First-principles data

SbTi5 (Cmmm), (010) slab, 19.5 Å slab
functional: HSE06
calculated band gap: 0.00 eV

Cu2GeSSe2 (Cmc21)
functional: r²SCAN+rVV10
formation energy: -0.32 eV/atom

CuSbTe (P213), P substituting for Te, 1 in 8
functional: PBEsol
density of states within about 0.4 eV of the Fermi level: 0.433 states/eV per atom

PtS6Sn2 (C2/m), two-dimensional crystal, 1-layer slab
functional: rVV10
ionization energy: 6.49 eV

Pb4Se5Sr (Immm)
functional: r2SCAN
volume: 29.8 Å³/atom

In2PdSn4Sr2 (I4/mmm), (101) slab, 5.7 Å slab
functional: PBEsol
work function: 3.28 eV

AgTaF6 (P42/mcm)
functional: r2SCAN
lattice constant a: 5.005 Å
lattice constant c: 9.335 Å
experiment: a = 4.995, c = 9.605 Å (diffraction)

Sc2CoSi2 (P4/mbm), (100) surface, 6.1 Å film
functional: HSE06
density of states within about 0.2 eV of the Fermi level: 0.650 states/eV per atom

Bi3Pd4 (I4/mmm), (101) slab, 10.4 Å slab
functional: HSE03
work function: 4.28 eV

PdSiZr (Pnma), Ta_Zr, 1 out of 8
functional: PBEsol+DMFT
largest lasting moment of a d shell in the paramagnet: 0.020 μB
largest instantaneous moment of a d shell: 0.798 μB

AgAuTa16 (C2/m)
functional: HSE06
remark: doubtful: it includes the strain energy of another functional's geometry
formation energy: -0.01 eV/atom

AsBNb2 (P63/mmc), Sn_As, 1 out of 8
functional: r2SCAN
lattice constant a: 3.387 Å
lattice constant c: 12.16 Å
mean distance from the doped site to its 6 nearest neighbours: 2.766 Å
change in volume per atom: 1.286 %

ZrVN2 (P4/mmm)
functional: r2SCAN
density of states within about 0.4 eV of the Fermi level: 0.433 states/eV per atom
spin polarisation near the Fermi level: 54.12 %
largest spin moment on one atom: 1.913 μB

C3Ta2TiV3 (P3m1)
functional: r2SCAN
lattice constant a: 2.992 Å
lattice constant c: 14.16 Å

Ge3Y2 (C2/m)
functional: PBEsol
calculated band gap: 0.00 eV

HfP2Sc2 (P4/mbm), Cl_P, 1 out of 16
functional: SevenNet-0 (machine-learned potential)
substitution energy: 0.80 eV